Compound & Space group & System & Theory & Remark & Result & experimental value \\
\hline
Zn3CdMg2Se6 & P3m1, No. 156 & - & PBEsol & - & calculated energy gap 1.04 eV & - \\
Cu4NH & P-43m, No. 215 & biaxially strained by +1.2% in the (001) plane & PBEsol & - & strain-induced change in total energy 0.374 meV per atom; average in-plane stress (σxx + σyy)/2 (tensile > 0) 0.595 GPa & - \\
beta-Ge3N4 & P63/m, No. 176 & uniaxial strain ∥ [0001]: +1.6% & PBE & without LO-TO splitting & top zone-centre optical mode 855 cm-1 & unstrained Ge3N4 (Fd-3m): highest zone-centre phonon 856 cm⁻¹ (powder, Raman spectroscopy) \\
SnZrSe4 & - & sheet, in-plane uniaxial ε = +0.5%, ⊥ shortest lattice translation & PET-OMat-S (machine-learned potential) & - & strain-induced change in total energy 0.143 meV per atom; σ2D (uniaxial, tensile positive) 0.220 N/m & - \\
Hf2TiVO8 & Cm & -2.25% uniaxial strain along [001], other dimensions held & r2SCAN & doubtful & hole conductivity effective mass (directional harmonic mean) 6.353 mₑ; strain-induced change in total energy 6.526 meV per atom & - \\
bronze-phase TiO2 & - & - & PET-OMAD-S (machine-learned potential) & - & mean atomic volume 11.8 Å3/atom & TiO2 (P42/mnm): volume 10.41 Å³/atom (diffraction) \\
PbCd3S4 & Pm-3m, No. 221 & - & PBE & doubtful: it includes the strain energy of another functional's geometry & formation enthalpy -0.46 eV atom⁻¹ & - \\
FeNi & R-3m, No. 166 & - & r2SCAN & - & DOS within ~0.2 eV of EF 0.884 states/eV per atom; spin polarization around the Fermi energy -70.29 %; largest on-site spin moment 2.899 Bohr magnetons & Fe0.5Ni0.5 (alloy, Fm-3m): ordered moment 2.54 μB (single crystal, for Fe, 300 K, disordered, neutron scattering) \\
IrCaO3 & I4/mcm, No. 140 & - & PBEsol & - & DOS within ~0.2 eV of EF 0.492 states/eV per atom & - \\
LaTaO4 & P-4m2 & - & r2SCAN & - & mean atomic volume 12.5 Å3/atom & LaTaO4 (Cmc21): volume 13.70 Å³/atom (diffraction) \\
CuPt-type Ga2AsSb & - & at the lattice parameters of Al2AsSb & PBE & doubtful & DOS within ~0.2 eV of EF 0.023 states/eV per atom & - \\
Hg3Mg3Se5S & Cm, No. 8 & biaxially strained by +1% in the (001) plane & HSE06@PBE & - & calculated minimum direct band gap 1.080 eV & - \\
Ru2TiHfO8 & P2/m, No. 10 & uniaxial strain ∥ [100]: -1.2% & PBEsol & doubtful: the average over energy may be far from the value at the Fermi level itself, and can even change the other way & DOS within ~0.4 eV of EF 0.644 states/eV per atom & - \\
FeBiO3 & R3m, No. 160 & - & RPBE & - & total magnetic moment per atom 0.66 μ_B/atom & FeBiO3 (perovskite): saturation moment per atom 0.01 μB (in a saturating field, 5 K, weak ferromagnetism of canted antiferromagnet, epitaxial film, SQUID magnetometry) \\
PbTaO3 & Pm-3m & at 20 GPa & PBE & - & a-axis length 3.966 Å; volumetric mass density 11.61 g/cc; average nearest-neighbor distance 2.148 Å & - \\
Mo2S3Se & - & sheet, +0.5% biaxial strain in its plane & vdW-DF-cx & - & hole conductivity effective mass (directional harmonic mean) 0.614 mₑ; strain-induced change in total energy 0.604 meV per atom; avg. in-plane σ2D (tension > 0) 0.814 N/m & - \\
cubic AlKO2 & - & - & HSE06@PBE & - & calculated energy gap 4.51 eV & - \\
ZnSe & P63mc, No. 186 & at the lattice parameters of ZnS & SCAN & - & calculated minimum direct band gap 2.385 eV & unstrained ZnSe (wurtzite, P63mc): band gap 2.8 eV (0 K, direct) \\
Nb2O5 & Pbam, No. 55 & - & HSE06 & - & calculated energy gap 4.01 eV & Nb2O5 (U3O8 type): band gap 3.3 eV \\
Li2NbBiO6 & R3 & - & SevenNet-l3i5 (machine-learned potential) & - & incompressibility 67 GPa & - \\
MoWO6 & Pmm2, No. 25 & biaxially strained by +1% in the (010) plane & HSE06@PBE & - & calculated minimum direct band gap 2.273 eV & - \\
NiZrSi2 & Pmn21, No. 31 & biaxially strained by -1.5% in the (010) plane & PBEsol & - & mean atomic volume 13.8 Å3/atom & - \\
Ag2PdBr4 & P4/mmm & on the lattice of K2PdBr4 & RPBE & - & electron effective mass m* 0.37 mₑ & - \\
Ag3AsSe4 & I-42m, No. 121 & - & vdW-DF-C09 & - & formation enthalpy 0.06 eV atom⁻¹ & - \\
Bi2Mg2Eu & P-3m1, No. 164 & biaxially strained by +0.8% in the (0001) plane & MACE-MPA-0 (machine-learned potential) & - & strain-induced change in total energy 0.848 meV per atom; average in-plane stress (σxx + σyy)/2 (tensile > 0) 0.526 GPa & - \\
Sn2GeSi & P3m1 & at 4.5 GPa & PET-OMat-S (machine-learned potential) & without LO-TO splitting & top zone-centre optical mode 350 cm-1 & - \\
NiCo2Ag & P4mm, No. 99 & at the lattice parameters of FeCo2Ni & PBE & - & DOS within ~0.2 eV of EF 0.915 states/eV per atom; mean Fermi velocity ⟨vF⟩ 3.187 10⁵ m/s; spin polarization around the Fermi energy -65.78 %; largest on-site spin moment 1.591 Bohr magnetons; Drude plasma energy ħω_p averaged over directions 6.256 eV; bare in-plane plasma frequency ωp,ab 6.587 eV & - \\
AgPt3Au2 & C2 & -0.8% biaxial strain in the (001) plane & PBEsol & - & DOS within ~0.2 eV of EF 0.736 states/eV per atom; strain-induced change in total energy 1.924 meV per atom; average in-plane stress (σxx + σyy)/2 (tensile > 0) -2.428 GPa & - \\
BiPtPdI & P3m1, No. 156 & - & r2SCAN & - & formation enthalpy -0.15 eV atom⁻¹ & - \\
TiHfO4 & P21/m, No. 11 & - & PBE & doubtful & electron effective mass m* 2.49 mₑ & - \\
PNbS4 & I-4, No. 82 & biaxially strained by +2% in the (001) plane & r2SCAN & without LO-TO splitting & top zone-centre optical mode 442 cm-1 & - \\
TiAl & P-6m2 & +2% biaxial strain in the (0001) plane & PET-OMat-S (machine-learned potential) & - & strain-induced change in total energy 7.137 meV per atom; average in-plane stress (σxx + σyy)/2 (tensile > 0) 3.026 GPa & - \\